We ran HSE on beta-SnAg<sub>8</sub>Se<sub>6</sub> (shear strain of +5.4% between the [010] and [001] directions) (remark: doubtful: the step to a band edge, which was taken from another method's bands, may not hold here) and found that its calculated bandgap is 0.61 eV. In experiments on unstrained SnAg8Se6 (Pmn21), the band gap is 0.82 eV. We ran GGA-PBE on Ba2ZrRuO6 (space group Fm-3m) and found that its E<sub>form</sub> is -2.55 eV atom⁻¹.